First-principles data

We ran PBE on Ge3Sc2Se3Te3 (space group C2/m) and found that its mean atomic volume is 26.3 Å^3/atom.
When Ni2GaSb (space group Pmn21) (+1.2% equibiaxial strain in (001)) is calculated with PET-MAD-S 1.6 (machine-learned potential), the mean atomic volume is 15.0 Å^3/atom.
When Ti6BSi2 (space group P-62m) (+0.8% biaxial strain in the (0001) plane) is calculated with r²SCAN, the mean atomic volume is 14.7 Å^3/atom. In experiments on unstrained Ti6BSi2 (P-62m), the volume is 14.86 Å³/atom (diffraction).
When NbMo (space group Cmm2) is calculated with PET-OMAD-S (machine-learned potential), the mean atomic volume is 16.3 Å^3/atom.
We ran SevenNet-l3i5 (machine-learned potential) on Pt2AgCu5 (space group Cmmm) and found that its mean atomic volume is 13.7 Å^3/atom.
When Cd5ZnS5Se (space group P2) (under uniaxial strain of -3% in the [001] direction) is calculated with Stillinger-Weber (force field), the mean atomic volume is 24.1 Å^3/atom.
When Ni8GeSi7 (space group Cm) (-0.8% equibiaxial strain in (001)) is calculated with PBEsol, the mean atomic volume is 11.9 Å^3/atom.
When In2Ga3Al3N8 (space group Pm) (Pm chemical order, 67% hetero-pairs) is calculated with r²SCAN, the mean atomic volume is 12.0 Å^3/atom.